First-principles data

1. CoFe2Pd (space group No. 99), on the lattice of Fe2CoNi: PBEsol density of electronic states g(E) within roughly 0.4 eV on either side of the Fermi level 1.069 states/eV per atom, spin polarization ratio near the Fermi energy -56.76 %, largest on-site spin moment 2.866 Bohr magnetons
2. AlClInP (space group No. 160): vdW-DF-cx (remark: without LO-TO splitting) highest-frequency Γ mode without LO–TO splitting 375 cm-1
3. InKO6Sn2 (space group No. 123): PBE+D3(BJ) (remark: without LO-TO splitting) highest-frequency Γ mode without LO–TO splitting 779 cm-1
4. AlIn2N3 (space group No. 156): PET-OMat-S (machine-learned potential) Hill shear modulus 65.67 GPa, modulus of elasticity (Hill average) 169.8 GPa, elastic stiffness constant C11 233.8 GPa, elastic stiffness constant C12 86.53 GPa, elastic stiffness constant C13 74.55 GPa, elastic stiffness constant C33 291.0 GPa
5. AsO8PPb3 (space group No. 160): rev-vdW-DF2 formation enthalpy -1.72 eV per atom
6. wurtzite ZnTe (space group P63mc), at 6 GPa: Stillinger-Weber (force field) volume per atom 26.0 Å³ per atom [experiment: ZnTe (P63mc) at ambient pressure: volume = 27.59 Å³/atom (diffraction)]
7. ordered InP0.25Sb0.75 (space group No. 25), +1.2% uniaxial strain along [001]: MACE-MPA-0 (machine-learned potential) energy difference ΔE with respect to the unstrained lattice 0.435 meV/atom, axial stress under uniaxial loading (tensile positive) 0.353 GPa
8. L10 GaTi: PBE volume per atom 15.8 Å³ per atom